Simulation summary

columbite-type SnO2, -2.25% uniaxial deformation along [100], cell otherwise fixed; mBJ; calculated direct band gap: 3.200 eV [experiment: SnO2 (Pbcn): band gap = 3.74 eV (film, optical transmission)]
hexagonal BN, biaxially strained by -1% in the (0001) plane; HSE06@PBE; calculated direct band gap: 4.944 eV [experiment: BN (hexagonal (layered), P63/mmc): smallest direct gap = 6.42 eV (film, 300 K, photocurrent excitation spectroscopy)]
ordered Cd0.75Zn0.25Se [P3m1], +4.5% uniaxial deformation along [11-20], cell otherwise fixed; PBEsol; calculated direct band gap: 0.451 eV
ordered Mg0.75Zn0.25O [Pm-3m]; HSE06@PBE; calculated direct band gap: 5.170 eV
ordered PbS0.5Te0.5 [C2/m]; HSEsol; calculated direct band gap: 0.911 eV
Li2Nb4O11 [C2/m]; HSE06; calculated direct band gap: 4.152 eV
ordered Sn0.5Ge0.5Se [Pmc2_1], +2% [100] uniaxial strain; HSE06@PBE; calculated direct band gap: 1.083 eV
AlIn2ScO6 [R3], at 10 GPa; HSE06; calculated direct band gap: 5.034 eV
Mo2WSi6 [C222], biaxially strained by +1.5% in the (010) plane; HSEsol; calculated direct band gap: 1.063 eV
tetragonal HfO2; GW (G0W0@LDA); calculated direct band gap: 6.665 eV [experiment: HfO2 (monoclinic, P21/c): smallest direct gap = 5.61 eV (powder, 300 K, diffuse reflectance)]
cubic ZrSrO3 [Pm-3m]; HSE06@PBE; calculated direct band gap: 5.550 eV
Ti2ZrBa3O9 [P4/mmm]; HSE06; calculated direct band gap: 3.401 eV
Ti2LaKO6 [Amm2], at 8 GPa; GW (G0W0@PBE); calculated direct band gap: 3.592 eV
InYN2 [R-3m]; HSE06@PBE; calculated direct band gap: 2.748 eV
HBr [I4mm]; LDA; calculated direct band gap: 3.806 eV
Hf2SSe3 [P3m1], +2.4% uniaxial strain along [11-20]; GW (G0W0@LDA); calculated direct band gap: 1.647 eV [experiment: unstrained Hf2SSe3 (alloy, P-3m1): band gap = 1.35 eV (300 K, optical absorption edge)]